OsSnO in Pmn21 by HSE06@PBE (remark: doubtful: the step to a band edge, which was taken from another method's bands, may not hold here) -> calculated smallest valence-to-conduction band gap at the same k-point 1.383 eV
Cs2TiWCl6 in P-3m1, #164 by PBE (remark: doubtful: the gap is so narrow that the bands may be crossed or inverted) -> calculated smallest valence-to-conduction band gap at the same k-point 0.077 eV
2H-carborundum, (0001) plane strained biaxially by +0.75% by PBEsol -> calculated smallest valence-to-conduction band gap at the same k-point 3.743 eV; vs experimental value: unstrained SiC (3C, F-43m): smallest direct gap = 6.0 eV (298 K)
CdZnSi2O6 in R3, #146, +3% [1-100] uniaxial strain by HSE06@PBE -> calculated smallest valence-to-conduction band gap at the same k-point 4.824 eV
magnesium monoxide, at p = 6 GPa by GW (G0W0@PBE) -> calculated smallest valence-to-conduction band gap at the same k-point 7.752 eV; vs experimental value: MgO (rock salt, Fm-3m) at ambient pressure: band gap = 7.83 eV
InAlO3 in R32, #155 by PBE -> calculated smallest valence-to-conduction band gap at the same k-point 2.938 eV
cubic perovskite barium zirconium oxide, +1.6% [111] uniaxial strain by PBE0@PBE -> calculated smallest valence-to-conduction band gap at the same k-point 5.919 eV; vs experimental value: unstrained BaZrO3 (cubic perovskite, Pm-3m): smallest direct gap = 4.86 eV (UV-visible transmittance)
W4SeTe7 in P3m1, #156, uniaxial [1-100] strain of -3%, laterally clamped by HSE06@PBE -> calculated smallest valence-to-conduction band gap at the same k-point 1.234 eV
WSSe, freestanding sheet, uniaxial Δa/a0 = +4%, with a the shortest lattice vector by HSE06@PBE -> calculated smallest valence-to-conduction band gap at the same k-point 1.909 eV
Al4TeSe2S in P3m1, -0.75% biaxial strain in the (0001) plane by PBE0 -> calculated smallest valence-to-conduction band gap at the same k-point 2.781 eV
Ge11Si3 in Cm, #8 by HSE06 -> calculated smallest valence-to-conduction band gap at the same k-point 1.485 eV
zinc-blende InP in F-43m by HSE06@PBE -> calculated smallest valence-to-conduction band gap at the same k-point 1.090 eV; vs experimental value: band gap = 1.35 eV (300 K)
Tl2Ga2SSe3 in P3m1, #156 by PBE+D3(BJ) (remark: doubtful: the gap is so narrow that the bands may be crossed or inverted) -> calculated smallest valence-to-conduction band gap at the same k-point 0.051 eV
Li2TaNbO6 in R3, #146 by HSE06 -> calculated smallest valence-to-conduction band gap at the same k-point 5.043 eV
Sn3Ge5 in Pm, #6, [100]–[010] shear strain: +4.5% by PBEsol0 -> calculated smallest valence-to-conduction band gap at the same k-point 1.070 eV
zincblende SiGe in F-43m, #216, [110]–[001] shear strain: +3.38% by GW (G0W0@PBE) -> calculated smallest valence-to-conduction band gap at the same k-point 2.257 eV
hafnium zirconate in P-4m2, #115 by GW (G0W0@PBE) -> calculated smallest valence-to-conduction band gap at the same k-point 5.996 eV
potassium tetrasilicate in P-1, #2, -1.6% [100] uniaxial strain by PBE -> calculated smallest valence-to-conduction band gap at the same k-point 4.822 eV
SnGeSi2O8 in Pm, #6, (010) plane strained biaxially by +1% by GW (G0W0@PBE) -> calculated smallest valence-to-conduction band gap at the same k-point 3.891 eV
scheelite-type silver(I) perrhenate, biaxially strained by +3.6% in the (100) plane, cell otherwise fixed by HSE06@PBE -> calculated smallest valence-to-conduction band gap at the same k-point 4.212 eV
Mo4S7Se in P3m1, at 4 GPa by HSE06@PBE -> calculated smallest valence-to-conduction band gap at the same k-point 2.035 eV
LiBeP in P4/nmm, #129 by r²SCAN -> calculated smallest valence-to-conduction band gap at the same k-point 2.000 eV
lead zirconate titanate 50/50 in P4/mmm, #123, with the lattice vectors of Ba2ZrTiO6 by PBE -> calculated smallest valence-to-conduction band gap at the same k-point 2.250 eV
InAlN2 in P3m1, +0.5% biaxial strain in the (0001) plane by GW (G0W0@PBE) -> calculated smallest valence-to-conduction band gap at the same k-point 1.528 eV; vs experimental value: Al0.5In0.5N (alloy, wurtzite, P63mc): optical gap = 2.56 eV (film, sputtered on sapphire, degenerate n-type 10^20-10^21 cm-3, Burstein-Moss shifted)
rutile FeF2 in P42/mnm by r2SCAN0 -> calculated smallest valence-to-conduction band gap at the same k-point 4.864 eV, maximum spin magnetic moment on a single atom 3.760 μ_B; vs experimental value: ordered moment = 4.05 μB (rutile, powder, for Fe, neutron diffraction)
AlB3N4 in P-43m, #215 by LDA -> calculated smallest valence-to-conduction band gap at the same k-point 3.573 eV
Zn2ZrGeO6 in R3, #146 by HSE06@PBE -> calculated smallest valence-to-conduction band gap at the same k-point 5.076 eV
In5AlAs6 in Cm, #8 by r²SCAN -> calculated smallest valence-to-conduction band gap at the same k-point 0.401 eV
Sr2ZrSnO6 in I4/m, at 2.5 GPa by HSE06 -> calculated smallest valence-to-conduction band gap at the same k-point 6.025 eV
HfSi3C4 in P3m1, #156 by GFN1-xTB (tight binding) -> calculated smallest valence-to-conduction band gap at the same k-point 1.110 eV
InSbSe3, sheet, on the lattice of BiSbSe3 by HSE06@PBE -> calculated smallest valence-to-conduction band gap at the same k-point 1.609 eV
Cs2Sn2Cl3Br3 in P4mm, #99 by GLLB-SC -> calculated smallest valence-to-conduction band gap at the same k-point 1.430 eV; vs experimental value: CsSnCl1.5Br1.5 (alloy, Pm-3m): band gap = 2.26 eV (diffuse reflectance)